Computed values

When a sheet of 3R-MoS2 [R3m] (2 layers) is calculated with PBE+D3(BJ), the mean distance to the nearest neighbour is 2.400 Å, the height between the outermost atoms is 9.156 Å and the mean spacing of the layers is 6.024 Å.
We ran GGA-PBEsol on the Pb<sub>2</sub>SSe(11-20) surface [P3m1] (7.6 Å thick) and found that its theoretical smallest direct gap is 1.628 eV. Experiment gives bulk PbS0.5Se0.5 (alloy, Fm-3m) a band gap of 0.33 eV (300 K).
When a neutral Si vacancy (site 1 of 2) in Mg4SnGeSi2N8 [P1] (32-atom cell) is calculated with LDA, the net spin moment of the cell is 2 μB and the largest spin moment on one atom is 0.656 μB.
When Re substituting for Nb (ReNb) in sulvanite copper niobium selenide [P-43m] (substituted fraction x = 1/4) is calculated with B3LYP (remark: doubtful), the theoretical widest gap near the Fermi level is 1.628 eV. In the lab, undoped Cu3NbSe4 (P-43m) shows a band gap of 2.14 eV (powder, optical absorption).
When MnP-type CrP [Pnma] is calculated with LDA, the density of states within about 0.2 eV of the Fermi level is 0.819 states/eV per atom.
We ran GGA-PBEsol on a neutral Pb vacancy (VPb) in lead(II) molybdate [C2/c] (supercell of 24 atoms) and found that its mean outward shift of the defect site's first shell of neighbours is 0.230 Å and its largest shift of a host atom is 0.690 Å.
We ran r²SCAN on ZrWS<sub>4</sub> [Pc] and found that its lattice constant a is 6.098 Å, its lattice constant b is 6.071 Å, its lattice constant c is 6.381 Å and its β of the conventional cell is 100.9 °.
We ran GGA-PBEsol on the In<sub>3</sub>GaP<sub>4</sub>(010) surface [Cm] (6.1 Å thick) and found that its theoretical band gap is 1.14 eV. In the lab, In0.75Ga0.25P (P63mc) shows a band gap of 1.6 eV (nanostructure, 10 K, photoluminescence assigned to band-to-band emission).
We ran GGA-PBEsol on the (110) surface of MnV [Pm-3m] (12.1 Å film) (remark: doubtful) and found that its surface energy is 3.44 J/m².
When the (110) surface of 3C-SiC [F-43m] (4.6 Å film, hydrogen-capped) is calculated with PBE0@PBE, the theoretical smallest direct gap is 4.523 eV. In the lab, bulk SiC (3C, F-43m) shows a smallest direct gap of 6.0 eV (298 K).
When ScInN<sub>2</sub> [P2/m] is calculated with GGA-PBEsol, the lattice constant a is 5.550 Å, the lattice constant b is 3.239 Å and the lattice constant c is 7.929 Å.
When the SC16 gallium(III) arsenide(110) surface [Pa-3] (9.7 Å thick) is calculated with r²SCAN, the electron affinity is 4.25 eV. In the lab, GaAs (F-43m) shows an electron affinity of 4.07 eV (single crystal, (110) face, photoelectric threshold minus gap).
We ran PBEsol+D3 on a sheet of CuSbPCl [P3m1] (1 layer) (remark: doubtful) and found that its ionization potential is 6.17 eV.
We ran MACE-MPA-0 (machine-learned potential) on Si3Ge5 [P-43m] and found that its volume is 22.0 Å³ per atom.
We ran HSE06 on the (010) surface of PdSeS [Pca21] (17.6 Å film) and found that its ionization potential is 4.83 eV.
We ran LDA on WMo [Cmmm] and found that its density of states within about 0.2 eV of the Fermi level is 0.541 states/eV per atom.
We ran r2SCAN+D3(BJ) on In<sub>2</sub>TeSe [R3m] and found that its hole mass (harmonic mean over directions) is 0.193 m_e.
When MgZnF<sub>4</sub> [I4<sub>1</sub>md] is calculated with GGA-PBEsol, the shear modulus (Hill average) is 42.29 GPa, the Young's modulus (Hill average) is 112.0 GPa, the highest zone-centre vibration of the computed cell is 512.9 cm⁻¹, the energy of mixing from MgF2 and ZnF2 in the P42/mnm structure is 1.549 meV/atom, the Poisson's ratio (Hill average) is 0.325 and the longitudinal speed of sound in a polycrystal is 6.332 km/s.
We ran GGA-PBE on NbSiC<sub>2</sub> [P3m1] (remark: doubtful) and found that its density of states within about 0.4 eV of the Fermi level is 0.457 states/eV per atom.
When a neutral O vacancy (site 5 of 6) in Ga3AlO6 [Cm] (30-atom cell, from the pure elements) is calculated with PBE+D3 (remark: doubtful: it includes the strain energy of another functional's geometry), the formation energy is 4.04 eV.
When a sheet of InS [R3m] (1 layer) is calculated with PBE+D3(BJ), the mean distance to the nearest neighbour is 2.538 Å, the height between the outermost atoms is 5.198 Å and the lattice constant a is 3.876 Å.
When Au substituting for Zn (AuZn) in chalcopyrite-type ZGP (Au doping level: 25%) is calculated with LAK, the theoretical widest gap near the Fermi level is 1.292 eV and the theoretical gap between filled and empty levels is 0.000 eV. When undoped ZnGeP2 (I-42d) is measured, the band gap is 2.0 eV (single crystal, absorption edge and electroreflectance).
When S substituting for Cl (SCl) in Na<sub>2</sub>HCl [R-3m] (in-plane biaxial strain of -0.8%, (0001) orientation (pseudocubic {111}), 1-in-7 substitution) is calculated with GGA-PBEsol, the net spin moment of the cell is 0.998 μB and the largest spin moment on one atom is 0.424 μB.
When the (010) surface of Ti2SiGe [P-6m2] (7.0 Å film) is calculated with revPBE (remark: doubtful: it includes the strain energy of another functional's geometry), the surface energy is 1.51 J/m².
When Sc<sub>2</sub>AlN<sub>3</sub> [P2/m] is calculated with GGA-PBE, the lattice constant a is 5.400 Å, the lattice constant b is 3.106 Å and the lattice constant c is 7.606 Å.
We ran GGA-PBE on a neutral Si vacancy in ZrGe3Si2N8 [R-3m] (28-atom cell) (remark: doubtful: the moment doesn't fit the electron count, so bands are partly filled on this k-mesh) and found that its theoretical widest gap near the Fermi level is 1.400 eV and its theoretical gap between filled and empty levels is 0.000 eV.
When B substituting for Si (BSi) in GeSi<sub>2</sub>O<sub>6</sub> [C2] (B doping level: 12.5%) is calculated with PBE+D3(BJ), the net spin moment of the cell is 1 μB and the largest spin moment on one atom is 0.151 μB.
We ran LDA on Si5Ge3 [P-43m] and found that its shear modulus (Hill average) is 63.36 GPa, its Young's modulus (Hill average) is 153.5 GPa, its Poisson's ratio (Hill average) is 0.211, its Vickers hardness (empirical estimate) is 9.567 GPa, its longitudinal speed of sound in a polycrystal is 6.878 km/s and its transverse speed of sound in a polycrystal is 4.161 km/s.
We ran HSE06@PBE on the cubic gallium(III) nitride(110) surface (9.5 Å thick) and found that its ionization potential is 6.67 eV. In the lab, GaN (P63mc) shows an ionisation energy of 7.5 eV (p-type; sum of electron affinity and band gap).
When a neutral As vacancy (site 3 of 3) in Al2PAs [P3m1] (48-atom cell, from the pure elements) is calculated with r2SCAN+D4 (remark: doubtful: it includes the strain energy of another functional's geometry), the formation energy is 4.50 eV.
When the TiMo<sub>3</sub>N<sub>2</sub>(010) surface [Imm2] (4.2 Å thick) is calculated with r²SCAN, the work function is 3.94 eV.
We ran r2SCAN+rVV10 on C substituting for N in wurtzite InN [P63mc] (25% C) (remark: doubtful) and found that its net spin moment of the cell is 0.322 μB and its largest spin moment on one atom is 0.159 μB.